Simulation summary

compound	symmetry	case	method	remark	result	observed
Cd-substituted polar orthorhombic Hf₀.₅Zr₀.₅O₂ with Cd on 9.38% of cation sites and 4.69% of the O sites vacant to compensate it	-	stress-free, one quasi-random Zr15Hf14Cd3O61 cell	r2SCAN+rVV10	not checked against measurements; the polar phase is strongly distorted; a more distorted form of the stress-free polar phase is lower	lattice constant a 5.221 Å; lattice constant b 5.084 Å; lattice constant c 5.105 Å	-
BaMgSi	P4/nmm	-	DFT (r2SCAN)	-	lattice constant a 4.649 Å; lattice constant c 7.866 Å	a = 4.61, c = 7.87 Å (diffraction)
layered hexagonal GaN doped with 33.3 cat% Y, held flat	-	clamped to the wurtzite phase's (0001) plane at -1% biaxial strain, one quasi-random Ga32Y16N48 cell	DFT (LDA)	not checked against measurements	lattice constant a 3.333 Å; lattice constant c 5.244 Å	-
(001)-oriented rock-salt SrO/BaO superlattice	-	1 and 1 cation planes in turn, stress-free, space group P4mm, pseudocubic axes a ≤ b	DFT (LDA)	not checked against measurements	lattice constant a 5.240 Å; lattice constant b 5.240 Å; lattice constant c 5.354 Å; volume per formula unit 36.74 Å³	-
perovskite SrHfO₃ with 1 substitutional Y_Hf and 1 interstitial H in 8 formula units	-	lowest arrangement found, stress-free, space group P1, pseudocubic axes a ≤ b ≤ c	DFT (PBEsol)	not checked against measurements	lattice constant a 4.068 Å; lattice constant b 4.092 Å; lattice constant c 4.131 Å; volume per formula unit 68.77 Å³; mean bond angle at the anions that join octahedra 154.4 degrees; largest deviation of a cell angle from 90° 0.5 degrees	-
random wurtzite Ga0.5In0.5N alloy	-	-	DFT (r2SCAN)	-	lattice constant a 3.363 Å; lattice constant c 5.445 Å; mean Ga-N bond length 1.970 Å; mean In-N bond length 2.146 Å	-
Lu-substituted polar orthorhombic ZrO₂ with Lu on 6.25% of cation sites and 1.56% of the O sites vacant to compensate it	-	(111) film at -2% biaxial strain, one quasi-random Zr30Lu2O63 cell	DFT (PBEsol)	not checked against measurements	lattice constant a 5.212 Å; lattice constant b 5.026 Å; lattice constant c 5.073 Å	-
planar-constrained hexagonal h-AlN with 8.33% of the cations replaced by Mg and 8.33% by Ti	-	clamped to the wurtzite phase's (0001) plane at 0% biaxial strain, one quasi-random Al40Mg4Ti4N48 cell	DFT (PBEsol)	not checked against measurements	lattice constant a 3.156 Å; lattice constant c 4.401 Å	-
cubic nickel silicide Ni₃Si	Pm3̄m, #221	-	RPBE	-	lattice constant a 3.534 Å	a = 3.507 Å (Cu3Au type)
CaSn	Cmcm	axes c < a < b	DFT (PBEsol)	-	lattice constant a 4.734 Å; lattice constant b 11.459 Å; lattice constant c 4.326 Å	a = 4.81, b = 11.54, c = 4.35 Å (base-centered orthorhombic Cmcm, single crystal, single-crystal X-ray diffraction, on the paper's own axes)
wurtzite AlN with Mg on 4.17% of the cation sites and Ti on 4.17% of the cation sites	-	stress-free, one quasi-random Al44Mg2Ti2N48 cell	DFT (LDA)	not checked against measurements	lattice constant a 3.108 Å; lattice constant c 4.948 Å	-
tetragonal zirconium palladium antimonide Zr₂PdSb₃	P4̄m2, #115	-	DFT (r2SCAN)	-	lattice constant a 3.953 Å; lattice constant c 8.656 Å	-
scandium-doped wurtzite AlN, 25% of cation sites, column-ordered along the c direction	-	stress-free, Al36Sc12N48 cell	DFT (PBEsol)	-	lattice constant a 3.226 Å; lattice constant c 4.994 Å	-
planar-constrained hexagonal h-GaN with 25% of the cations replaced by Zn and 25% by Ti	-	stress-free, one quasi-random Ga24Zn12Ti12N48 cell	DFT (LDA)	not checked against measurements	lattice constant a 3.341 Å; lattice constant c 4.506 Å	-
layered hexagonal Al₀.₆₇Sc₀.₃₃N doped with 12.5 cat% Lu, held flat	-	stress-free, one quasi-random Al26Sc16Lu6N48 cell	DFT (LDA)	not checked against measurements	lattice constant a 3.473 Å; lattice constant c 4.332 Å	-
Mg and Ta co-doped wurtzite AlN (25% and 12.5% of cation sites, respectively)	-	(0001) film at -1% biaxial strain, one quasi-random Al30Mg12Ta6N48 cell	DFT (r2SCAN)	not checked against measurements	lattice constant a 3.189 Å; lattice constant c 5.109 Å	-
rutile TiO2	-	(100) film strained 50% of the way to the lattice of RuO2, space group Pnn2, the ideal rutile cell's axes	DFT (PBEsol)	not checked against measurements	lattice constant a 4.582 Å; lattice constant b 4.530 Å; lattice constant c 3.016 Å; volume per formula unit 31.30 Å³	-
orthorhombic scandium germanide ScGe₂	Cmcm, #63	axes c < a < b	DFT (r2SCAN)	-	lattice constant a 3.866 Å; lattice constant b 15.066 Å; lattice constant c 3.787 Å	-
layered hexagonal (held flat) AlN with Er on 4.17% of the cation sites	-	stress-free, one quasi-random Al46Er2N48 cell	DFT (LDA)	not checked against measurements	lattice constant a 3.304 Å; lattice constant c 4.148 Å	-
rock salt AlN with In on 41.7% of the cation sites	-	stress-free, one quasi-random Al28In20N48 cell	r2SCAN+rVV10	not checked against measurements	lattice constant a 4.343 Å	-
Co-substituted polar orthorhombic Hf₀.₅Zr₀.₅O₂ with Co on 6.25% of cation sites and 3.12% of the O sites vacant to compensate it	-	stress-free, one quasi-random Hf15Zr15Co2O62 cell	r2SCAN+rVV10	not checked against measurements	lattice constant a 5.224 Å; lattice constant b 5.041 Å; lattice constant c 5.077 Å	-
wurtzite GaN with B on 16.7% of the cation sites	-	stress-free, one quasi-random Ga40B8N48 cell	r2SCAN+rVV10	not checked against measurements	lattice constant a 3.070 Å; lattice constant c 5.040 Å	-
9R Li	R3̄m, #166	-	DFT (r2SCAN)	-	lattice constant a 3.098 Å; lattice constant c 22.7677 Å	a = 3.101, c = 22.765 Å (9-layer polytype, polycrystal, 20 K, neutron powder diffraction by Berliner et al.)
layered hexagonal Ga₀.₇₅Sc₀.₂₅N doped with 16.7 cat% Y, held flat	-	stress-free, one quasi-random Ga28Sc12Y8N48 cell	DFT (LDA)	not checked against measurements	lattice constant a 3.502 Å; lattice constant c 4.578 Å	-
B1 ScP	-	-	RPBE	-	lattice constant a 5.359 Å	a = 5.313 Å (NaCl type, powder)
ZrO₂ in space group Pca2₁ (No. 29)	-	(101) film at -1% biaxial strain	DFT (PBEsol)	not checked against measurements	lattice constant a 5.256 Å; lattice constant b 5.000 Å; lattice constant c 5.067 Å	-
layered hexagonal AlN doped with 8.33 cat% Lu, held flat	-	clamped to the wurtzite phase's (0001) plane at -2% biaxial strain, one quasi-random Al44Lu4N48 cell	DFT (r2SCAN)	not checked against measurements	lattice constant a 3.097 Å; lattice constant c 4.633 Å	-
oxygen-substituted layered hexagonal GaN, held flat, with O on 6.25% of anion sites and charge-compensating vacancies on 2.08% of cation sites	-	stress-free, Ga47N45O3 cell	r2SCAN+rVV10	not checked against measurements	lattice constant a 3.304 Å; lattice constant c 4.674 Å	-
Mg/O co-doped AlN (2.08% Mg on metal sites, 2.08% O on anion sites) constrained to the flat-layered hexagonal geometry	-	stress-free, one quasi-random Al47MgN47O cell	r2SCAN+rVV10	not checked against measurements	lattice constant a 3.292 Å; lattice constant c 4.140 Å	-
Ca and Sn co-doped wurtzite GaN (16.7% and 16.7% of cation sites, respectively)	-	stress-free, one quasi-random Ga32Ca8Sn8N48 cell	DFT (LDA)	not checked against measurements	lattice constant a 3.301 Å; lattice constant c 5.309 Å	-
w-GaN:Sc with Sc at 50% of cation sites	-	stress-free, one quasi-random Ga24Sc24N48 cell	DFT (PBEsol)	-	lattice constant a 3.380 Å; lattice constant c 5.091 Å	-
hexagonal zirconium lead telluride Zr₅Pb₃Te	P6₃/mcm, #193	-	DFT (r2SCAN)	-	lattice constant a 8.843 Å; lattice constant c 6.197 Å	-